DFT results

Crystal & Symmetry & System & Theory & Remark & Result & lab value \\
\hline
Ba2HFCl2 & P-4m2 & on the lattice of Sr2HFCl2 & r2SCAN meta-GGA & - & lowest optical-branch frequency at the BZ center (negative for an imaginary mode) 88.06 1/cm; ε_∞ (isotropic average) 3.439; directionally averaged long-wavelength refractive index 1.854; signed birefringence (n_ε − n_ω) 0.001 & - \\
LiYC & F4̄3m & - & DD-RSH-CAM & - & calculated min. direct gap 1.357 eV & - \\
CdHgS2 & P-4m2 & 3 + 3 superlattice & r2SCAN meta-GGA & - & atomic volume 26 Å³/atom & - \\
ScPdCu & I4mm & - & HISS+SOC & - & calculated band gap 0.0 eV & - \\
GaAl₂B₂P₅ & R3m & - & HSE06 hybrid DFT & - & calculated min. direct gap 1.718 eV & - \\
V2In & I4/mmm & -1% biaxial strain in the (001) plane & DFT (PBEsol) & - & D(E) averaged from about 0.2 eV below to about 0.2 eV above E_F 0.685 states/eV per atom; average v_F 3.560 10⁵ m/s; E(ε) − E(0) 2.799 meV/atom; mean in-plane stress (negative in compression) -2.946 GPa & - \\
BaTiP₂O₈ & P3̄m1 & - & MACE-MPA-0 (machine-learned potential) & - & lowest optical-branch frequency at the BZ center (negative for an imaginary mode) -79.11 1/cm & - \\
AuPS₂ & Pm & - & r²SCAN+D3(BJ) & - & calculated min. direct gap 1.061 eV & - \\
SrPbFeNbO₆ & F4̄3m & - & r2SCAN meta-GGA & not the ground state & highest Γ-point phonon frequency of the simulation cell 825.8 1/cm & - \\
ordered AlAs₀.₅Sb₀.₅ & P4̄m2 & in the unit cell of Ga₂AsSb & PBE0 & - & calculated min. direct gap 1.971 eV & - \\
Rh₂InSn & P4/mmm & - & DFT-LDA & without LO-TO splitting & ω_max(Γ) 203 1/cm & - \\
BaZn & Cmcm & - & BEEF-vdW & - & formation energy per atom -0.2 eV atom⁻¹ & - \\
MgLaCuZn & F4̄3m & - & r2SCAN meta-GGA & - & atomic volume 21 Å³/atom & - \\
Bi2S2Se & R-3m & +1.6% uniaxial strain along [1-100] & r²SCAN+D3(BJ) & - & cell parameter along the c axis 28.23 Å; calculated density 6.845 g/cm³; average nearest-neighbor distance ⟨d_NN⟩ 2.799 Å; shortest bond length from S to its first coordination sphere 2.731 Å; longest center-to-vertex distance in the S coordination polyhedron 2.749 Å; average lateral strain -0.538 % & - \\
rhombohedral Sb & R-3m & +1% biaxial strain in the (11-20) plane, other dimensions held & SevenNet-l3i5 (machine-learned potential) & - & E(ε) − E(0) 1.688 meV/atom; mean in-plane stress (negative in compression) 0.821 GPa & - \\
Pb₂Hg₃Te₅ & I4̄m2 & - & SCAN & - & calculated min. direct gap 0.552 eV & - \\
MgSn₂Bi₂ & Cmc2₁ & in the unit cell of MgSn₂Sb₂ & MACE-MPA-0 (machine-learned potential) & without LO-TO splitting & ω_max(Γ) 160 1/cm & - \\
CaScAu₂Pb₂ & P3̄m1 & - & r2SCAN meta-GGA & - & atomic volume 24 Å³/atom & - \\
fluorite-type NiSi₂ & - & - & r2SCAN meta-GGA & - & D(E) averaged from about 0.2 eV below to about 0.2 eV above E_F 0.271 states/eV per atom; average v_F 6.639 10⁵ m/s & - \\
RbAgSe & P6₃/mmc & - & DFT (PBEsol) & - & c44 13.79 GPa; Poisson's ratio from the Hill-averaged bulk and shear moduli 0.270; isotropic aggregate V_P 3.253 km/s; polycrystalline transverse sound velocity 1.827 km/s; Debye characteristic temperature from elastic data 197.5 K & - \\
ordered ZnS₀.₅Se₀.₅ & I4̄2d & (110)-plane biaxial strain: +0.5% & r2SCAN meta-GGA & - & lowest optical-branch frequency at the BZ center (negative for an imaginary mode) 80.03 1/cm & - \\
ordered SnSe₁.₇₅S₀.₂₅ & R3m & - & r²SCAN+rVV10 & - & highest Γ-point phonon frequency of the simulation cell 288.4 1/cm; mixing energy relative to SnSe₂ and SnS₂ in the R3̄m structure 3.204 meV/atom & - \\
RbNaAuBi & Ama2 & - & r²SCAN+D3(BJ)-ATM & doubtful & conduction-band effective mass 0.35 m0 & - \\
Nb₆TiPt & Pm3̄ & - & DFT (PBEsol) & without LO-TO splitting & ω_max(Γ) 256 1/cm & - \\
zinc-blende AlAs & F4̄3m & (111)-plane biaxial strain: +1% & r²SCAN+D4 & - & atomic volume 23 Å³/atom & unstrained AlAs (F-43m): volume = 22.67 Å³/atom (diffraction) \\
Li₂CdSiSe₂Te₂ & Fmm2 & - & r²SCAN+D3(BJ) & - & formation energy per atom -0.8 eV atom⁻¹ & - \\
RbAg2H2F & I4/mmm & - & TM & doubtful & conduction-band effective mass 0.17 m0 & - \\
Al₅N₂P₂As & R3m & - & DFT-LDA & - & D(E) averaged from about 0.2 eV below to about 0.2 eV above E_F 0.073 states/eV per atom & - \\
ordered Ba₀.₅Sr₀.₅I₂ & R3̄m & - & DFT-LDA & doubtful: it includes the strain energy of another functional's geometry & formation energy per atom -2.1 eV atom⁻¹ & - \\
SrTiN2 & P4/nmm & - & r2SCAN meta-GGA & - & lowest optical-branch frequency at the BZ center (negative for an imaginary mode) 113.2 1/cm; mean κ_lat (T = 300 K) 11.04 W m-1 K-1; κ_ph(300 K) perpendicular to the c axis 11.56 W m-1 K-1; c-axis lattice thermal conductivity at 300 K 9.990 W m-1 K-1; mean phonon thermal conductivity κ_ph at 300 K, excluding phonon-isotope scattering 11.12 W m-1 K-1 & - \\
Sn4Ge2Si3C3 & Cm & - & PET-OMat-S (machine-learned potential) & - & isotropic shear modulus μ (Hill approximation) 43.06 GPa; Hill Young's modulus E_H 108.6 GPa; highest Γ-point phonon frequency of the simulation cell 562.5 1/cm; mixing energy relative to Ge₂SiC and Sn₂SiC in the P3m1 structure 7.392 meV/atom; Poisson's ratio from the Hill-averaged bulk and shear moduli 0.261; Vickers hardness predicted by an empirical model 6.502 GPa & - \\
NbRh & P2/m & at 12 GPa & r²SCAN+D3(BJ) & - & atomic volume 15 Å³/atom & NbRh (P4/mmm) at ambient pressure: volume = 15.38 Å³/atom (diffraction) \\